Simulation summary

Task: estimate the MS0 result for Cl substituting for Te (ClTe) (6-fold site) in hexagonal niobium telluride Nb3Te4 (#176) (1 of 16 replaced).
Answer: density of electronic states g(E) within roughly 0.4 eV on either side of the Fermi level 0.379 states/eV per atom

Task: estimate the WC result for monoclinic Mg-La-Y compound Mg9La16Y2 (#8) (well-separated dopants) (remark: doubtful: it includes the strain energy of another functional's geometry).
Answer: pair association energy (negative favors association) -0.009 eV

Task: estimate the HSE06 hybrid DFT result for monoclinic CaLi4AsP (#10) (remark: doubtful: it includes the strain energy of another functional's geometry).
Answer: energy of mixing ΔE_mix (reference states: CaLi4P2 and CaLi4As2, both in space group R-3m) 2.605 meV atom⁻¹

Q: What does GGA-PBEsol give for Al substituting for Zn (AlZn) in cubic gold zinc germanide AuZnGe (#216) (1 of 8 replaced) (remark: doubtful)?
A: The substitution energy is -0.5 eV.

Q: What does optPBE-vdW give for a neutral Ag vacancy (VAg) (site 1 of 3) in monoclinic Sc-Ir-Ag compound Sc6IrAg5 (#12) (36-atom simulation cell, with respect to the elemental phases) (remark: doubtful: it includes the strain energy of another functional's geometry)?
A: The ΔEf is 1.0 eV.

Q: What does GGA-PBEsol give for monoclinic Ir-Ni-Ru-Cu compound IrNiRu2Cu2 (#12)?
A: The calculated Eg is 0.0 eV.

Q: What does GGA-PBEsol give for a tetragonal Ti-Pt compound TiPt8(100) slab (#139) (8.3 Å thin film)?
A: The work function is 5.4 eV.

Task: estimate the DFT-LDA result for a hexagonal Cd3SSe2(10-10) slab (#186) (3.7 Å thin film).
Answer: E_vac − E_VBM 5.9 eV

Task: estimate the GGA-PBEsol result for Te substituting for Cl (TeCl) (site 2 of 2) in tetragonal ordered AgCl0.75Br0.25 (#121) (1 of 12 replaced).
Answer: substitution energy 1.5 eV

Q: What does r2SCAN+SOC give for Bi substituting for Ti (BiTi) in 211 MAX phase Ti2AlC (1 of 16 replaced) (remark: doubtful: it includes the strain energy of another functional's geometry)?
A: The substitution energy is 5.6 eV.

Task: estimate the GGA-PBEsol result for a thin film exposing the (100) face of barium titanium nickel arsenide BaTiNiAs2 (slab thickness of about 12 Å).
Answer: unit-cell edge length a 3.987 Å, b 13.14 Å, nearest-neighbor distance averaged over all atoms 2.583 Å and z_max − z_min of the atomic positions 10.27 Å

Q: What does r2SCAN meta-GGA give for a rhombohedral Co-Ag-Cu compound Co3Ag2Cu2(11-20) slab (#160) (5.2 Å thin film)?
A: The net magnetic moment μ is 0.8 μB per atom.

Task: estimate the HSE06+D3(BJ) result for triclinic Li2IrI3Br3 (#1) (remark: doubtful: a missing or small moment may come from starting with too little spin, or none).
Answer: calculated Eg 0.0 eV

Task: estimate the HSE06 hybrid DFT result for Zr6N5 (C2/m) (remark: doubtful: it includes the strain energy of another functional's geometry).
Answer: formation enthalpy -1.7 eV/atom

Task: estimate the GGA-PBEsol result for neutral interstitial C (C_i) in tetragonal TiHfCN (#123) (32-atom simulation cell, with respect to the elemental phases).
Answer: ΔEf 3.7 eV

Q: What does r2SCAN meta-GGA give for a neutral Al vacancy (VAl) (site 1 of 3) in trigonal ordered In1.5Al1.5NAs2 (#156) (periodic cell with 36 atoms)?
A: The density of electronic states g(E) within roughly 0.4 eV on either side of the Fermi level is 0.240 states/eV per atom.

Task: estimate the SevenNet-0 (machine-learned potential) result for rhombohedral Mg-Au-Zn compound Mg2AuZn3 (#166).
Answer: c44 16.80 GPa and Voigt-Reuss-Hill Poisson ratio ν_VRH 0.390

Task: estimate the r2SCAN+SOC result for a monoclinic Ag-Sn compound Ag5Sn(100) slab (#12) (9.5 Å thin film).
Answer: calculated Eg 0.0 eV

Task: estimate the GGA-PBEsol result for Ag2CdSiS4 (I-42m).
Answer: formation enthalpy -0.5 eV/atom

Q: What does HSE06 hybrid DFT give for trigonal strontium calcium nitride SrCa2N2 (#164)?
A: The calculated Eg is 2.6 eV.

Task: estimate the GGA-PBEsol result for an orthorhombic nickel tin arsenide Ni5SnAs2(001) slab (#71) (5.6 Å thin film).
Answer: surface energy 1.4 J m⁻²

Task: estimate the GGA-PBEsol result for Sr substituting for Ba (SrBa) in rhombohedral Ba-Mg-Au-Al compound Ba2MgAu6Al (#166) (1 of 6 replaced).
Answer: density of electronic states g(E) within roughly 0.4 eV on either side of the Fermi level 0.406 states/eV per atom

Task: estimate the HSE06 hybrid DFT result for a (0001) film of Y4Ru2Ag (about 8 Å thick (on the ordered crystal's own axes), with Gd for the outermost Y).
Answer: net magnetic moment μ 2.0 μB per atom

Q: What does HSEsol give for a cubic Ca-Mg-Ag-Ga compound CaMgAgGa(110) slab (#216) (9.8 Å thin film) (remark: doubtful: it includes the strain energy of another functional's geometry)?
A: The surface energy is 0.7 J m⁻².

Q: What does r2SCAN meta-GGA give for YHOS (P21/m)?
A: The unit-cell edge length a is 5.456 Å, the b is 3.917 Å, the lattice constant c is 6.326 Å, the volumetric mass density is 3.700 g/cm3, the nearest-neighbor distance averaged over all atoms is 1.751 Å and the ∠(a, c) of the conventional cell is 113.7 °.

Task: estimate the HSE06 hybrid DFT result for a tetragonal lithium aluminum hydride LiAlH4(001) slab (#88) (7.8 Å thin film).
Answer: E_vac − E_VBM 7.3 eV

Q: What does AM05 give for KAgO2 (Cmcm)?
A: The formation enthalpy is -0.7 eV/atom.

Q: What does MACE-MPA-0 (machine-learned potential) give for a neutral Ta vacancy (VTa) (site 2 of 4) in cubic Ta-Ru compound Ta15Ru (#221) (32-atom simulation cell, Ru-rich chemical potentials)?
A: The ΔEf is 2.4 eV.

Task: estimate the r2SCAN+D3(BJ)-ATM result for P substituting for O (site 4 of 4) in Zn3Ta2O8 (C2/c) (1 in 16).
Answer: calculated maximum gap around the Fermi energy 1.354 eV and calculated HOMO-LUMO gap 1.354 eV
When undoped Zn3Ta2O8 (C2/c) is measured, the band gap is 4.5 eV (powder, UV-Vis diffuse reflectance).

Task: estimate the r2SCAN meta-GGA result for triclinic K2H4CdCr2O10 (#2).
Answer: calculated maximum gap around the Fermi energy 3.005 eV and calculated HOMO-LUMO gap 3.005 eV

Q: What does GGA-PBEsol give for tetragonal Ag2HgGeS4 (#82)?
A: The mh* (harmonic average over directions) is 0.738 mₑ.

Task: estimate the r2SCAN meta-GGA result for Te substituting for Se (next to 3 Cd and 1 Ga) in AgCd2GaS2Se2 (Cm) (1 in 8).
Answer: unit-cell edge length a 15.24 Å, b 4.086 Å, lattice constant c 7.319 Å, avg. dopant–NN distance (4 neighbors) 2.751 Å and lattice volume change on a per-atom basis 1.619 %